Simulation summary

When electrons in Ca3V2O8 (R-3m) is calculated with HSE06 + spin-orbit coupling, the Seebeck coefficient at 300 K and a carrier concentration of 1e+18 cm⁻³ is -684 uV/K, the Seebeck coefficient at 300 K and a carrier concentration of 1e+19 cm⁻³ is -485 uV/K, the Seebeck coefficient at 300 K and a carrier concentration of 1e+20 cm⁻³ is -290 uV/K and the Seebeck coefficient at 300 K and a carrier concentration of 1e+21 cm⁻³ is -114 uV/K. We ran DFT (r2SCAN) on Ca3Al2O6 (I4/mmm) (at 600 K) and found that its phonon frequency below which 50% of the heat is carried for a grain size of 100 nm is 215 cm^-1 and its phonon frequency below which 90% of the heat is carried for a grain size of 100 nm is 545 cm^-1. When CuPtAsS2 (Cmc2_1) is calculated with r²SCAN + spin-orbit coupling (remark: The undoped crystal's own electrons and holes change the coefficient by 10 μV/K or more up to 10²⁰ per cm³ at 300 K, up to 10²⁰ at 600 K and up to 10²¹ at 900 K, and the second set's often at heavier doping and lower temperature too. Those values, of which some even have their sign reversed, hang on the overlap, and on giving electrons and holes the same relaxation time. r2SCAN can close a real gap. HSE06 gives these bands a gap of 0.43 eV), the intrinsic S at T = 300 K (DOS scattering model) is 7 uV/K, the intrinsic S at T = 600 K (DOS scattering model) is 18 uV/K and the intrinsic S at T = 900 K (DOS scattering model) is 14 uV/K. We ran r²SCAN+rVV10 on AgMn2InTe4 (I-42m) (remark: without LO-TO splitting) and found that its highest-frequency Γ mode without LO–TO splitting is 195 cm^-1. When Zr4Al11Ge (Pmmm) is calculated with DFT (r2SCAN), the room-temperature resistivity is 18.0 μΩ cm. When Sr7H12Br2 (P-6) is calculated with DFT (r2SCAN), the pressure coefficient of the highest-frequency mode is 24.1 cm-1/GPa, the Grüneisen parameter γ_i of the highest-wavenumber mode is 0.88, the min. Grüneisen γ (modes ≥ 50 cm-1) is 0.69 and the bulk modulus is 39 GPa. When Al2Ti7O15 (C2/m) is calculated with r²SCAN+U, the atomic volume is 10.5 Å³/atom. As measured, it has a volume of 10.13 Å³/atom (diffraction). When MnScO3 (P21/c) is calculated with r²SCAN+U, the magnetic moment is 0.80 μB/atom.